rutile tin dioxide (P42/mnm), at 4.5 GPa
functional: PBE
harmonic mean of the directional hole effective masses: 1.425 m_0

rhombohedral Al10NbW (R-3), -1% [0001] uniaxial strain
functional: PBEsol
density of states within about 0.4 eV of the Fermi energy: 0.211 states/eV per atom
energy relative to the unstrained structure: 1.248 meV/atom
uniaxial normal stress (compression negative): -2.569 GPa

tetragonal O6Sr2TiZr (I4/m), +1% uniaxial deformation along [001], cell otherwise fixed
functional: r2SCAN
mean nearest-neighbour distance: 2.114 Å
smallest first-neighbour distance of titanium: 1.964 Å
maximum first-shell bond length around titanium: 1.991 Å

rhombohedral AuInO4Zn (R3m), with the lattice vectors of ZnAuGaO4
functional: PBEsol
mean nearest-neighbour distance: 2.007 Å
mean bond length between the In site and its 5 nearest neighbours: 2.038 Å

molybdenum diselenide, 2D form
functional: PBE0@PBE
calculated Eg (direct): 2.798 eV

NiCo2Se4 (Fd-3m), on the lattice of NiCo2S4
functional: PBEsol
density of states within about 0.4 eV of the Fermi energy: 0.328 states/eV per atom

19H-silicon carbide
functional: PBEsol
ΔHf: -0.27 eV atom⁻¹
experiment: SiC (β, cubic, F-43m): formation enthalpy -65.3 kJ/mol (298 K)

B1 aluminum nitride
functional: PBE+D3
average electronic part of the relative permittivity: 5.129
direction-averaged n(0): 2.265
optical anisotropy Δn (ne − no): 0.000
experiment: AlN (P63mc): electronic permittivity 4.6; AlN (phase not stated): refractive index 2.2 (single crystal, approximate, nearly constant over 400-600 nm)

monoclinic GaN6Sc2Y3 (Cm)
functional: r2SCAN
calculated Eg (direct): 1.289 eV

monoclinic GeIr3PtSi3 (Pm), +1.6% [010] uniaxial strain
functional: PBE
density of states within about 0.2 eV of the Fermi energy: 0.296 states/eV per atom

rhombohedral Ni3RuSi4 (R3)
functional: r2SCAN
atomic volume: 11.6 Å^3/atom

trigonal C5GeSn6 (P3m1)
functional: rev-vdW-DF2
remark: doubtful
density of states within about 0.4 eV of the Fermi energy: 0.195 states/eV per atom

CInZr2 MAX phase, -2% [0001] uniaxial strain
functional: PBEsol
density of states within about 0.2 eV of the Fermi energy: 0.296 states/eV per atom
energy relative to the unstrained structure: 4.900 meV/atom
uniaxial normal stress (compression negative): -4.320 GPa

tetragonal LiMnNbO4 (P4322)
functional: PBE
atomic volume: 11.8 Å^3/atom

tetragonal strontium aluminum niobate (P4/mmm)
functional: SevenNet-l3i5 (machine-learned potential)
atomic volume: 12.5 Å^3/atom

trigonal Ga2Ge2Te5 (P-3m1), +2.4% biaxial (0001) strain at constant perpendicular cell length
functional: rev-vdW-DF2
remark: doubtful
density of states within about 0.2 eV of the Fermi energy: 0.379 states/eV per atom
energy relative to the unstrained structure: 9.274 meV/atom

MoSi2-type CuHf2, +2.4% [001] uniaxial strain
functional: PBE
remark: without LO-TO splitting
top zone-centre optical mode: 151 cm⁻¹

FeNiB2 (I-4m2)
functional: PBEsol
magnetization M: 0.25 μB per atom

cubic titanium dioxide (Fm-3m), with the lattice vectors of ZrO2
functional: PBE+U
CBM effective mass: 0.92 m_0
experiment: unstrained TiO2 (anatase, I41/amd): electron mass 1 m_e (smallest effective mass, slightly oxygen-deficient)

IrRhNiAl3 (P3m1)
functional: MACE-MPA-0 (machine-learned potential)
polycrystalline shear modulus in the Voigt-Reuss-Hill approximation: 70.00 GPa
Young's modulus (Voigt–Reuss–Hill average): 188.1 GPa
elastic stiffness constant C11: 323.7 GPa
elastic stiffness constant C12: 147.9 GPa
elastic stiffness constant C13: 126.2 GPa
elastic stiffness constant C33: 356.9 GPa

trigonal HgS2Zn (P3m1), -1.6% biaxial strain parallel to (0001)
functional: LDA
strain along the (0001) plane normal: 1.295 %

rutile nickel(II) fluoride, +1.6% biaxial strain parallel to (001)
functional: PET-OMat-S (machine-learned potential)
atomic volume: 11.7 Å^3/atom
experiment: unstrained NiF2 (P42/mnm): volume 11.11 Å³/atom (diffraction)

clinopyroxene magnesium metagermanate, +4.5% [001] uniaxial strain
functional: HSE06@PBE
calculated band gap: 4.11 eV
experiment: unstrained MgGeO3 (Pbca): optical gap 5.68 eV (polycrystal, 295 K, diffuse reflectance)

InGaP2 (P3m1)
functional: PBE
polycrystalline shear modulus in the Voigt-Reuss-Hill approximation: 37.83 GPa
Young's modulus (Voigt–Reuss–Hill average): 95.11 GPa
elastic stiffness constant C11: 117.3 GPa
elastic stiffness constant C12: 41.85 GPa
elastic stiffness constant C13: 31.00 GPa

gray tin (tin)
functional: PBE
atomic volume: 36.8 Å^3/atom
experiment: volume 34.19 Å³/atom (diffraction)

gallium selenide, 2D form
functional: r2SCAN
E_vac − E_VBM: 6.07 eV

rhombohedral O6Sc2SrTi (R3)
functional: MACE-MPA-0 (machine-learned potential)
atomic volume: 12.6 Å^3/atom

monoclinic SSe3W2 (Cm), +0.8% biaxial strain parallel to (001)
functional: HSE06@PBE
calculated Eg (direct): 1.900 eV

trigonal Cd3HgS4 (P3m1), with the lattice vectors of Cd3HgSe4
functional: PBEsol
mean nearest-neighbour distance: 2.640 Å
mean bond length between the S site and its 4 nearest neighbours: 2.644 Å

orthorhombic CdNa (Pmmn), -1.2% [100] uniaxial strain
functional: PBEsol
calculated band gap: 0.00 eV

β-bismuth monoiodide (C2/m), +4.5% biaxial (001) strain at constant perpendicular cell length
functional: revPBE+D3
harmonic mean of the directional hole effective masses: 0.746 m_0
energy relative to the unstrained structure: 26.89 meV/atom
direction-averaged in-plane stress σip (positive for tension): 1.977 GPa

trigonal Ga2Na2Se3Te (P3m1)
functional: rev-vdW-DF2
density of states within about 0.4 eV of the Fermi energy: 0.631 states/eV per atom